{"compound": "NaSbS2", "space_group": "R3m", "method": "LC-ωPBE", "calculated bandgap energy [eV]": 5.57, "experimental value": "NaSbS2 (C2/c): optical gap = 1.73 eV (at room temperature, by diffuse reflectance, on a powder)"}
{"compound": "TaNiCu4", "space_group": "F-43m", "method": "HSE06 hybrid DFT", "V/N [A^3/atom]": 12.5}
{"compound": "Cs3RbTe2", "space_group": "P-4m2", "system": "+1.5% biaxial strain in the (001) plane", "method": "HSE06 hybrid DFT", "V/N [A^3/atom]": 59.1}
{"compound": "KNO3", "space_group": "R3m", "system": "+1% biaxial strain in the (10-10) plane", "method": "GW (G0W0 from PBEsol)", "calculated minimum direct band gap [eV]": 7.072}
{"compound": "InPS", "space_group": "P2_1/m", "method": "AM05", "E_form [eV/atom]": -0.29}
{"compound": "Ta2ZnGa3", "space_group": "R-3m", "method": "PET-MAD-S 1.6 (machine-learned potential)", "elastic stiffness coefficient c44 [GPa]": 90.91, "Poisson's ratio ν_H in the Hill approximation": 0.255, "longitudinal sound speed in the polycrystalline material [km s⁻¹]": 4.986, "polycrystalline transverse sound velocity [km s⁻¹]": 2.857, "Debye temperature (elastic) [K]": 383.2}
{"compound": "NbCo2", "space_group": "Immm", "method": "SOGGA", "V/N [A^3/atom]": 12.4, "experimental value": "NbCo2 (Fd-3m): volume = 12.95 Å³/atom (diffraction)"}
{"compound": "La2C2N4ClF", "space_group": "Pm", "method": "PET-MAD-S 1.6 (machine-learned potential)", "V/N [A^3/atom]": 15.3}
{"compound": "β-Ga2O3", "system": "at 10 GPa", "method": "r2SCAN meta-GGA", "remark": "without LO-TO splitting", "top zone-centre optical mode [1/cm]": 804, "experimental value": "Ga2O3 (beta (monoclinic), C2/m) at ambient pressure: highest zone-centre phonon = 766.2 cm⁻¹ (single crystal, Raman spectroscopy)"}
{"compound": "rocksalt HfC", "system": "+3% biaxial strain in the (111) plane", "method": "WC", "remark": "without LO-TO splitting", "top zone-centre optical mode [1/cm]": 415}
{"compound": "Ni2WCu", "space_group": "P4/mmm", "method": "DFT-LDA", "E_form [eV/atom]": -0.02}
{"compound": "PdPt5Ag2", "space_group": "Immm", "system": "+1.6% uniaxial strain along [001], other dimensions held", "method": "r2SCAN meta-GGA", "nearest-neighbor distance averaged over all atoms [Å]": 2.767, "d_min(Ag–first shell) [Å]": 2.767, "maximum first-shell bond length around silver [Å]": 2.844}
{"compound": "ZrAgGa2", "space_group": "P4/mmm", "system": "-1.5% biaxial strain in the (001) plane", "method": "r2SCAN meta-GGA", "min. optical phonon freq. at Γ (imag. as negative) [1/cm]": 89.27}
{"compound": "BaAgBiS3", "space_group": "P2_1/m", "method": "GGA-PBEsol", "conduction-band effective mass [m₀]": 0.37}
{"compound": "Ti6AgGa", "space_group": "P-6m2", "method": "r2SCAN meta-GGA", "remark": "doubtful", "room-temperature resistivity [micro-ohm cm]": 177.5}
{"compound": "GaBP2", "space_group": "P3m1", "system": "+0.8% biaxial strain in the (10-10) plane", "method": "HSE06 hybrid DFT", "calculated bandgap energy [eV]": 0.97}
{"compound": "ZrTiV2O8", "space_group": "P1", "method": "PBEsol+SOC", "net magnetic moment μ [μB per atom]": 0.17}
{"compound": "WAlSeS3", "space_group": "Amm2", "method": "r2SCAN meta-GGA", "crystal density [g/cm³]": 5.376, "nearest-neighbor distance averaged over all atoms [Å]": 2.340, "cell length a [Å]": 3.470, "b-axis lattice constant [Å]": 8.293, "unit-cell edge length c [Å]": 8.285, "avg. distance from S to its 3 NNs [Å]": 2.419}
{"compound": "cubic perovskite CsPbCl3", "method": "HSE06 hybrid DFT", "calculated minimum direct band gap [eV]": 2.840}
{"compound": "ScGa4AlN6", "space_group": "P3m1", "method": "DD-RSH-CAM", "calculated minimum direct band gap [eV]": 3.777}
{"compound": "ZrNbBi", "space_group": "I4/mmm", "method": "r2SCAN meta-GGA", "E_form [eV/atom]": -0.28}
{"compound": "CdHgZn2Se4", "space_group": "I-4", "method": "Stillinger-Weber (force field)", "V/N [A^3/atom]": 25.2}
{"compound": "TaNbV3", "space_group": "Cm", "method": "GGA-PBEsol", "V/N [A^3/atom]": 14.9}
{"compound": "FePd5", "space_group": "P-62m", "method": "SevenNet-l3i5 (machine-learned potential)", "V/N [A^3/atom]": 14.8}
{"compound": "Ti2Pt2GeSi", "space_group": "R3m", "method": "DFT-LDA", "K_0 [GPa]": 183}
{"compound": "CaMgIn2I6", "space_group": "Pm", "method": "rVV10", "E_form [eV/atom]": -1.29}
{"compound": "InHBr", "space_group": "Immm", "method": "r2SCAN meta-GGA", "remark": "doubtful: it relaxed to a cell whose proportions differ from the given one's by over 8%", "V/N [A^3/atom]": 31.2}
{"compound": "Sc2InGaN4", "space_group": "P3m1", "system": "-0.8% uniaxial strain along [0001]", "method": "evGW0@r2SCAN", "calculated minimum direct band gap [eV]": 2.558}
{"compound": "BaMg2S3", "space_group": "P-3m1", "method": "PET-OMat-S (machine-learned potential)", "remark": "without LO-TO splitting", "top zone-centre optical mode [1/cm]": 335}
{"compound": "Na2RuCl6", "space_group": "R-3", "system": "on the lattice of Na2RuBr6", "method": "GGA-PBEsol", "net magnetic moment μ [μB per atom]": 0.22}
{"compound": "Pt3Cu2", "space_group": "R-3m", "system": "at 8 GPa", "method": "r2SCAN meta-GGA", "cell length a [Å]": 2.691, "unit-cell edge length c [Å]": 32.34, "crystal density [g/cm³]": 17.50, "nearest-neighbor distance averaged over all atoms [Å]": 2.603, "d_min(Cu–first shell) [Å]": 2.600, "maximum first-shell bond length around copper [Å]": 2.691}
{"compound": "TiNbRu3Ga", "space_group": "Amm2", "system": "-3% uniaxial strain along [001]", "method": "HSEsol", "N(E) within ~0.2 eV of E_F [states/eV per atom]": 0.112, "E_strained − E_unstrained [meV per atom]": 13.99, "applied uniaxial stress (σ > 0 for tension) [GPa]": -10.57}